Computed values

| Compound | Symmetry | System | Functional | Result | experiment |
|---|---|---|---|---|---|
| K2PtC2 | P-3m1 | +1% biaxial strain in the (0001) plane | DFT (PBE) | length of lattice vector a 5.240 Å; lattice parameter c 5.221 Å; density ρ 3.977 g/cm³; mean nearest-neighbour distance 2.134 Å; minimum first-shell coordination distance d_min of Pt 1.972 Å; distance from Pt to its farthest first-shell neighbor 1.972 Å | unstrained K2PtC2 (P-3m1): a = 5.094, c = 5.227 Å (4 K, neutron powder diffraction) |
| V2InC | P63/mmc, No. 194 | -3% biaxial strain in the (0001) plane | r2SCAN meta-GGA | length of lattice vector a 2.918 Å; lattice parameter c 13.82 Å; density ρ 7.452 g/cm³; mean nearest-neighbour distance 2.231 Å; minimum first-shell coordination distance d_min of In 2.902 Å; distance from In to its farthest first-shell neighbor 2.918 Å | - |
| Fe3Co2NiB2 | P21 | - | DFT (PBE) | length of lattice vector a 4.415 Å; b lattice parameter 5.265 Å; lattice parameter c 6.614 Å; β angle of the conventional unit cell 90.40 degrees | - |
| CoPd | R-3m, No. 166 | at 6 GPa | DFT (PBEsol) | length of lattice vector a 2.615 Å; lattice parameter c 12.57 Å; density ρ 11.07 g/cm³; mean nearest-neighbour distance 2.582 Å; minimum first-shell coordination distance d_min of Pd 2.582 Å; distance from Pd to its farthest first-shell neighbor 2.615 Å | - |